Task: estimate the HSE06 result for Li2VCl6 (P-31m).
Answer: HSE06 band gap 1.61 eV

Q: What does r2SCAN give for BaPt3Be2 (P6/mmm)?
A: The formation energy from the elements is -0.8 eV per atom.

Task: estimate the r2SCAN result for Ca4Al6O13 (I-43m).
Answer: mean atomic volume 15 Å³ per atom
In the lab, it shows a volume of 15.12 Å³/atom (diffraction).

Task: estimate the r2SCAN result for Cs2PtS2 (Immm).
Answer: total magnetic moment per atom 0.0 μB/atom

Task: estimate the PBEsol result for YSeS (P4/nmm).
Answer: computed band gap 0.0 eV

Task: estimate the r²SCAN+rVV10 result for Tl2BaTe2 (P-3m1).
Answer: total magnetic moment per atom 0.0 μB/atom

Task: estimate the r²SCAN+rVV10 result for α-PbSnF4 (P4/nmm).
Answer: highest Γ-point phonon frequency without LO–TO splitting 438 cm^-1, position of the strongest Raman peak between 120 and 400 cm⁻¹ 147 cm^-1, Raman efficiency of the most intense line between 120 and 400 cm⁻¹ 99.5 10⁻⁹ per cm and steradian, total Raman scattering efficiency in the 120–400 cm⁻¹ range (excluding LO modes) 151.6 10⁻⁹ per cm and steradian and area of the most intense Raman band in the 120–400 cm⁻¹ range as a percentage of the full-spectrum area 26 %

Task: estimate the PBEsol, harmonic result for PbMgTeO6 (P312) (element: Te).
Answer: lowest Γ-point optical phonon frequency (PBEsol, negative if imaginary) 109 cm^-1, PBEsol maximum zone-center phonon frequency without the nonanalytic term 667 cm^-1, lowest phonon frequency at cell-doubling q-points (PBEsol, negative if imaginary) 67 cm^-1, GGA-PBEsol frequency of the leading phonon instability (negative, 0 if absent) 0 cm^-1, maximum lattice vibrational frequency at the PBEsol level 688 cm^-1 and centroid of the PBEsol phonon density of states 365 cm^-1

Task: estimate the r²SCAN+rVV10 result for B2OS2 (Cmcm).
Answer: total magnetic moment per atom 0.0 μB/atom

Q: What does PBE give for Tc4Fe2AlGe (R-3m)?
A: The largest atomic magnetic moment is 2.28 μ_B, the Js is 0.00 T, the absolute spin polarisation at the Fermi level is 0.0 % and the energy change from FM to the most stable non-FM ordering is -24 meV per magnetic atom.

Q: What does r²SCAN+rVV10 give for defect chalcopyrite CdGa2Te4 (I-4)?
A: The formation energy from the elements is -0.4 eV per atom.

Task: estimate the r2SCAN result for NaBe4TaO7 (F-43m).
Answer: formation energy from the elements -2.9 eV per atom

Task: estimate the r²SCAN+rVV10 result for K2CuGaP2 (Ibam).
Answer: total magnetic moment per atom 0.0 μB/atom

Task: estimate the r2SCAN result for Ba2TiSnO6 (Amm2).
Answer: volumetric mass density 6.55 g/cm³, decomposition energy (negative if stable) 0 meV per atom and atomization energy per atom 5.84 eV per atom

Q: What does r²SCAN+rVV10 give for LiAlI4 (Pmn2_1)?
A: The total magnetic moment per atom is 0.0 μB/atom.

Q: What does r²SCAN+rVV10 give for K3Au2Hg (Cmcm)?
A: The formation energy from the elements is -0.3 eV per atom.